| Compound | Space group | Case | Method | Remark | Result | experimental value |
|---|---|---|---|---|---|---|
| orthorhombic Ba2HgSbBi | #36 | +1.5% (001) biaxial strain, out-of-plane dimension fixed | DFT-PBEsol | - | calculated bandgap 0.00 eV | - |
| tetragonal HgBaKSb | #129 | - | DFT (r2SCAN) | - | mean atomic volume 36.7 A^3/atom | - |
| rhombohedral Pt4Ti3Mg | #166 | - | DFT (r2SCAN) | - | E_f -0.92 eV atom⁻¹ | - |
| monoclinic NaSbS2 | #12 | - | HSE06@PBE | - | calculated smallest direct gap 0.772 eV | NaSbS2 (alloy, Fm-3m): smallest direct gap 2.0 eV (film, optical absorption) |
| monoclinic AuAgK2Rb2P2 | #6 | - | hybrid DFT (HSE06) | - | a-axis lattice constant 6.356 angstrom; b 12.40 angstrom; unit-cell edge length c 6.360 angstrom; mass density 4.234 g cm⁻³; average nearest-neighbor distance 2.918 angstrom; β (conventional cell) 105.5 ° | - |
| SiO2 | Fd-3m | +3% uniaxial strain along [111] | Tersoff (force field) | - | mean atomic volume 18.4 A^3/atom | unstrained SiO2 (Fd-3m): volume 15.04 Å³/atom (diffraction) |
| orthorhombic PdPtGe2 | #31 | +1.5% (001) biaxial strain, out-of-plane dimension fixed | HLE17 | - | electronic density of states near the Fermi level (within about 0.2 eV) 0.296 states/eV per atom | - |
| trigonal Rh3Mn2Ge | #164 | at 6 gigapascals | DFT-PBEsol | - | mean atomic volume 13.1 A^3/atom | - |
| Heusler MnCo2Si | Fm-3m | - | TPSS | - | electronic density of states near the Fermi level (within about 0.2 eV) 0.303 states/eV per atom; avg. Fermi velocity vF 5.138 10⁵ m/s; electron spin polarization in an energy window around EF 99.99 %; maximum local spin moment 2.933 Bohr magnetons | ordered moment 3.57 μB (Heusler, for Mn) |
| triclinic As2SnTeSe4 | #1 | - | PET-OMAD-S+D3(BJ) (machine-learned potential) | - | frequency of the lowest Γ-point optical mode (negative values denote imaginary frequencies) 51.13 1/cm | - |
| ZrTiO4 | P21 | +1.12% shear strain between [010] and [001] | DFT (r2SCAN) | - | strain energy per atom 0.356 meV atom⁻¹; τ 0.964 GPa | - |
| YPt3Ge | P4mm | - | HSE12s | - | electronic density of states near the Fermi level (within about 0.2 eV) 0.342 states/eV per atom | - |
| monoclinic V3CrP4 | #6 | biaxial ε∥ = +1%, (001) plane | HSEsol | - | electronic density of states near the Fermi level (within about 0.2 eV) 0.381 states/eV per atom; strain energy per atom 2.415 meV atom⁻¹; half-trace of the in-plane stress tensor (compression negative) 3.102 GPa | - |
| triclinic ZnCu2GeTe3Se | #1 | P1 chemical order, 42% hetero-pairs | BEEF-vdW | doubtful: it includes the strain energy of another functional's geometry | E − E(Cm order, 50% unlike pairs) 1.479 meV atom⁻¹ | - |
| TaPdCuIn | F-43m | - | PBEsol+DMFT | - | maximum long-time d-shell magnetic moment in the paramagnetic phase 0.011 Bohr magnetons; instantaneous d-shell moment (maximum over sites) 0.787 Bohr magnetons; quasiparticle mass renormalization 1.007 | - |
| monoclinic YLaK2O4 | #10 | - | DFT (r2SCAN) | - | strong-absorption onset (α = 10 μm⁻¹) 4.856 eV; spectral reflectance at 589 nm 9.898 %; index of refraction n for 589 nm light 1.918; optical extinction coefficient at a wavelength of 589 nm 0.000; index of refraction n for 193 nm light 2.279; optical extinction coefficient at a wavelength of 193 nm 0.662 | - |